Calculated properties

r²SCAN predicts that Ti6PtIn [Pm-3] has a lattice parameter a of 5.121 angstrom, a crystal density of 7.383 g cm⁻³ and an average nearest-neighbor distance of 2.558 angstrom.
r²SCAN gives orthorhombic MgHg₄SeTe₄ [Imm2] (under an applied pressure of 2 GPa) a lattice parameter a of 4.534 angstrom, a lattice parameter b of 4.533 angstrom, a c-axis lattice parameter of 31.38 angstrom, a crystal density of 7.293 g cm⁻³, an average nearest-neighbor distance of 2.734 angstrom and a minimum first-shell coordination distance d_min of Hg of 2.693 angstrom.
r²SCAN predicts that tetragonal Sr₂ScSbO₆ [I4/m] has a lattice parameter a of 5.662 angstrom, a c-axis lattice parameter of 8.126 angstrom, a crystal density of 5.583 g cm⁻³ and an average nearest-neighbor distance of 2.118 angstrom. Measurements on Sr2ScSbO6 (tetragonal) find a density of 5.49 g/cm³.
r²SCAN predicts that monoclinic Sr₆AsN [C2/m] (-1% [100] uniaxial strain) has a lattice parameter a of 7.295 angstrom, a lattice parameter b of 13.01 angstrom, a c-axis lattice parameter of 7.048 angstrom, a crystal density of 3.194 g cm⁻³, an average nearest-neighbor distance of 2.713 angstrom and a minimum first-shell coordination distance d_min of N of 2.650 angstrom.
r²SCAN predicts that monoclinic Ba₂N₂F [C2/c] (ε_biax = -1% in the (001) plane) has a lattice parameter a of 13.77 angstrom, a lattice parameter b of 4.139 angstrom, a c-axis lattice parameter of 7.079 angstrom, a crystal density of 5.462 g cm⁻³, an average nearest-neighbor distance of 2.078 angstrom and a minimum first-shell coordination distance d_min of N of 1.282 angstrom.
r²SCAN gives tetragonal MoRuSi [I4mm] a lattice parameter a of 2.874 angstrom, a c-axis lattice parameter of 9.796 angstrom, a crystal density of 9.239 g cm⁻³ and an average nearest-neighbor distance of 2.513 angstrom.
GGA-PBEsol gives orthorhombic EuMg₂Au [Cmcm] a lattice parameter a of 4.346 angstrom, a lattice parameter b of 10.61 angstrom, a c-axis lattice parameter of 8.262 angstrom, a crystal density of 6.934 g cm⁻³, an average nearest-neighbor distance of 2.885 angstrom and an avg. distance from Au to its 9 NNs of 2.920 angstrom.
r²SCAN predicts that tetragonal CuPt₄ [I4/m] (ε_biax = +1.6% in the (001) plane) has a lattice parameter a of 6.230 angstrom, a c-axis lattice parameter of 3.795 angstrom, a crystal density of 19.03 g cm⁻³, an average nearest-neighbor distance of 2.697 angstrom, a minimum first-shell coordination distance d_min of Cu of 2.739 angstrom and a longest center-to-vertex distance in the Cu coordination polyhedron of 2.759 angstrom.
r²SCAN predicts that Al2NP [R3m] (at 10 GPa) has a lattice parameter a of 3.367 angstrom, a c-axis lattice parameter of 17.05 angstrom, a crystal density of 2.945 g cm⁻³, an average nearest-neighbor distance of 1.985 angstrom, a minimum first-shell coordination distance d_min of N of 1.866 angstrom and a longest center-to-vertex distance in the N coordination polyhedron of 2.007 angstrom.
HSE predicts that orthorhombic Ge₃Si₇ [Imm2] (-0.5% [010] uniaxial strain) has a lattice parameter a of 3.894 angstrom, a lattice parameter b of 3.875 angstrom, a c-axis lattice parameter of 27.58 angstrom, a crystal density of 3.307 g cm⁻³, an average nearest-neighbor distance of 2.374 angstrom and a minimum first-shell coordination distance d_min of Ge of 2.387 angstrom.
r²SCAN+D3(BJ) gives GaS [R3m] (-1.5% biaxial strain in the (0001) plane) a lattice parameter a of 3.523 angstrom, a c-axis lattice parameter of 23.39 angstrom, a crystal density of 4.034 g cm⁻³, an average nearest-neighbor distance of 2.310 angstrom, a minimum first-shell coordination distance d_min of Ga of 2.310 angstrom and a longest center-to-vertex distance in the Ga coordination polyhedron of 2.433 angstrom. Measurements on unstrained GaS (3-layer polytype, R3m) find a = 3.601, c = 23.38 Å (powder, X-ray diffraction). Measurements on unstrained GaS (P63/mmc) find a density of 3.86 g/cm³ (298 K).
HSE gives rhombohedral BaCaS₂ [R3̄m] (ε_biax = -0.8% in the (0001) plane) a lattice parameter a of 4.238 angstrom, a c-axis lattice parameter of 21.20 angstrom, a crystal density of 3.647 g cm⁻³, an average nearest-neighbor distance of 2.968 angstrom, a minimum first-shell coordination distance d_min of Ca of 2.914 angstrom and a longest center-to-vertex distance in the Ca coordination polyhedron of 2.914 angstrom.
r²SCAN gives tetragonal Ba₃PtO₄ [I4/mmm] (ε_biax = -1% in the (001) plane) a lattice parameter a of 6.335 angstrom, a c-axis lattice parameter of 7.154 angstrom, a crystal density of 7.762 g cm⁻³, an average nearest-neighbor distance of 2.293 angstrom, a minimum first-shell coordination distance d_min of Pt of 2.029 angstrom and a longest center-to-vertex distance in the Pt coordination polyhedron of 2.029 angstrom.
r²SCAN gives tetragonal In [I4/mmm] a lattice parameter a of 3.294 angstrom, a c-axis lattice parameter of 4.844 angstrom, a crystal density of 7.255 g cm⁻³, an average nearest-neighbor distance of 3.294 angstrom and a minimum nearest-neighbour distance for In of 3.294 angstrom. As measured, In (I4/mmm) has a = 3.25, c = 4.95 Å (A6, body-centred tetragonal cell) and a density of 7.3 g/cm³ (face-centred tetragonal, 293 K).
r²SCAN predicts that tetragonal BaCuAlSi₂ [I4̄m2] (+1.6% [001] uniaxial strain) has a lattice parameter a of 4.372 angstrom, a c-axis lattice parameter of 10.45 angstrom, a crystal density of 4.721 g cm⁻³, an average nearest-neighbor distance of 2.716 angstrom, a minimum first-shell coordination distance d_min of Si of 2.555 angstrom and a longest center-to-vertex distance in the Si coordination polyhedron of 2.562 angstrom.
r²SCAN predicts that SrInAlGe2 [P3m1] has a lattice parameter a of 4.374 angstrom, a c-axis lattice parameter of 7.553 angstrom, a crystal density of 4.973 g cm⁻³ and an average nearest-neighbor distance of 2.761 angstrom.
r²SCAN gives CaAl2O4 [P21/m] (-1.2% uniaxial strain along [100]) a lattice parameter a of 5.493 angstrom, a lattice parameter b of 3.776 angstrom, a c-axis lattice parameter of 7.050 angstrom, a crystal density of 3.660 g cm⁻³, an average nearest-neighbor distance of 1.937 angstrom and a minimum first-shell coordination distance d_min of O of 1.867 angstrom. In the lab, CaAl2O4 (P21/m) shows a = 5.556, b = 3.763, c = 7.056 Å (on the paper's own axes). In the lab, unstrained CaAl2O4 (monoclinic, P21/c) shows a density of 2.98 g/cm³ (298 K).
r²SCAN+D3(BJ) gives 4Hb-TaS₂ a lattice parameter a of 3.342 angstrom, a c-axis lattice parameter of 23.76 angstrom, a crystal density of 7.085 g cm⁻³, an average nearest-neighbor distance of 2.464 angstrom, a minimum first-shell coordination distance d_min of S of 2.459 angstrom and a longest center-to-vertex distance in the S coordination polyhedron of 2.469 angstrom. In the lab, it shows a = 3.332, c = 23.62 Å (4Hb). In the lab, TaS2 (phase not stated) shows a density of 6.86 g/cm³.
r²SCAN predicts that monoclinic RhTeS₂ [C2/m] (ε_biax = +0.8% in the (001) plane) has a lattice parameter a of 6.241 angstrom, a lattice parameter b of 3.595 angstrom, a c-axis lattice parameter of 7.903 angstrom, a crystal density of 5.707 g cm⁻³, an average nearest-neighbor distance of 2.451 angstrom and a minimum first-shell coordination distance d_min of Rh of 2.383 angstrom.
r²SCAN+rVV10 predicts that trigonal SnPbGe₂Te₆ [P312] (ε_biax = -0.5% in the (0001) plane) has a lattice parameter a of 7.195 angstrom, a c-axis lattice parameter of 7.383 angstrom, a crystal density of 6.205 g cm⁻³, an average nearest-neighbor distance of 2.656 angstrom, a minimum first-shell coordination distance d_min of Te of 2.579 angstrom and a longest center-to-vertex distance in the Te coordination polyhedron of 2.579 angstrom.
r²SCAN gives hexagonal ZrNiCuAl [P6₃mc] a lattice parameter a of 4.148 angstrom, a c-axis lattice parameter of 7.981 angstrom, a crystal density of 6.714 g cm⁻³ and an average nearest-neighbor distance of 2.525 angstrom.
r²SCAN+D3(BJ) gives monoclinic BiS₂ [C2/m] a lattice parameter a of 15.82 angstrom, a lattice parameter b of 4.018 angstrom, a c-axis lattice parameter of 11.41 angstrom, a crystal density of 6.304 g cm⁻³, an average nearest-neighbor distance of 2.434 angstrom and a β angle of the conventional unit cell of 127.5 deg.
r²SCAN predicts that orthorhombic Sr₆SiGeO₂ [Imm2] (under an applied pressure of 1 GPa) has a lattice parameter a of 7.067 angstrom, a lattice parameter b of 10.02 angstrom, a c-axis lattice parameter of 7.111 angstrom, a crystal density of 4.344 g cm⁻³, an average nearest-neighbor distance of 2.655 angstrom and a minimum first-shell coordination distance d_min of Ge of 3.154 angstrom.
r²SCAN predicts that tetragonal FeCoNi₂ [P4/mmm] (ε_biax = +2% in the (001) plane) has a lattice parameter a of 3.551 angstrom, a c-axis lattice parameter of 3.512 angstrom, a crystal density of 8.704 g cm⁻³, an average nearest-neighbor distance of 2.497 angstrom, a minimum first-shell coordination distance d_min of Fe of 2.497 angstrom and a longest center-to-vertex distance in the Fe coordination polyhedron of 2.511 angstrom.
GGA-PBEsol gives tetragonal HfRhPtAl [I4̄m2] a lattice parameter a of 4.096 angstrom, a c-axis lattice parameter of 7.404 angstrom, a crystal density of 13.46 g cm⁻³ and an average nearest-neighbor distance of 2.761 angstrom.
r²SCAN gives SrAgAsO4 [Cmcm] a lattice parameter a of 6.100 angstrom, a lattice parameter b of 9.677 angstrom, a c-axis lattice parameter of 7.206 angstrom, a crystal density of 5.222 g cm⁻³, an average nearest-neighbor distance of 1.893 angstrom and an avg. distance from As to its 4 NNs of 1.695 angstrom.
HSE gives tetragonal Cu₂AlBSe₄ [I4̄] a lattice parameter a of 5.465 angstrom, a c-axis lattice parameter of 10.39 angstrom, a crystal density of 5.143 g cm⁻³, an average nearest-neighbor distance of 2.207 angstrom, a minimum first-shell coordination distance d_min of Al of 2.399 angstrom and a longest center-to-vertex distance in the Al coordination polyhedron of 2.399 angstrom.
r²SCAN gives monoclinic CaO₂ [C2/c] (ε_biax = -3% in the (001) plane) a lattice parameter a of 6.889 angstrom, a lattice parameter b of 3.461 angstrom, a c-axis lattice parameter of 6.788 angstrom, a crystal density of 3.342 g cm⁻³, an average nearest-neighbor distance of 1.786 angstrom and a minimum first-shell coordination distance d_min of Ca of 2.370 angstrom. Experimentally, unstrained CaO2 (I4/mmm) has a density of 3.23 g/cm³.
r²SCAN predicts that tetragonal MgAl₂Se₄ [I4̄] has a lattice parameter a of 5.771 angstrom, a c-axis lattice parameter of 10.75 angstrom, a crystal density of 3.657 g cm⁻³ and an average nearest-neighbor distance of 2.424 angstrom.
GGA-PBEsol predicts that tetragonal HfNb₃Ru₂ [P4/mmm] has a lattice parameter a of 3.147 angstrom, a c-axis lattice parameter of 10.14 angstrom, a crystal density of 10.90 g cm⁻³, an average nearest-neighbor distance of 2.761 angstrom, an avg. distance from Hf to its 8 NNs of 2.937 angstrom and an avg. distance from Nb to its 8 NNs of 2.797 angstrom.
r²SCAN predicts that rhombohedral KAg₂BiCl₆ [R3̄] has a lattice parameter a of 6.938 angstrom, a c-axis lattice parameter of 22.25 angstrom, a crystal density of 3.634 g cm⁻³ and an average nearest-neighbor distance of 2.763 angstrom.
rVV10 predicts that monoclinic InSbSeTe₂ [C2/m] (+2% [010] uniaxial strain) has a lattice parameter a of 19.79 angstrom, a lattice parameter b of 4.348 angstrom, a c-axis lattice parameter of 7.414 angstrom, a crystal density of 5.986 g cm⁻³, an average nearest-neighbor distance of 2.905 angstrom and a minimum first-shell coordination distance d_min of Se of 2.843 angstrom.